Calculated properties

[r2SCAN meta-GGA] BaLaZn₂Si₂ (P-3m1, #164), (0001) plane strained biaxially by +2%: unit-cell parameter a = 4.357 Å, c-axis lattice parameter = 9.228 Å, ρ = 5.070 g cm⁻³, avg. NN distance rNN = 2.812 Å, minimum first-shell coordination distance d_min of La = 3.250 Å, longest center-to-vertex distance in the La coordination polyhedron = 3.276 Å
[BEEF-vdW] platinum(II) sulfide (PtS) (P4₂/mmc, #131), ε_[100] = -1%, uniaxial: atomic volume = 19.2 Å^3/atom [experiment: unstrained PtS (P42/mmc): volume = 18.36 Å³/atom (diffraction)]
[r²SCAN+rVV10] ZrV₂N₃ (P4/mmm, #123), lattice fixed to that of ZrTi₂N₃: calculated VBM–CBM gap = 0.00 eV
[DFT (PBEsol)] Mn₃ZnC (Pm-3m, #221), (110) plane strained biaxially by -1.2%: magnetic moment per atom = 1.07 μB per atom [experiment: unstrained Mn3ZnC (cubic perovskite, Pm-3m): saturation moment per atom = 0.942 μB (ferromagnetic cubic phase, extrapolated from 231 K)]